Task: estimate the LDA result for CSi7 [P-43m, No. 215] (-3% biaxial strain in the (001) plane).
Answer: mean atomic volume 16.3 Å3/atom

Q: What does r2SCAN give for CuIn5S4Se4 [Cmm2, No. 35]?
A: The mean atomic volume is 26.5 Å3/atom.

Task: estimate the optB88-vdW result for MoS3Se3W2 [Cm, No. 8] (-0.8% biaxial strain in the (001) plane).
Answer: mean atomic volume 19.8 Å3/atom

Measurements on GaP (F-43m) find a volume of 20.24 Å³/atom (diffraction).
Task: estimate the PBEsol result for wurtzite gallium(III) phosphide [P6_3mc, No. 186].
Answer: mean atomic volume 20.1 Å3/atom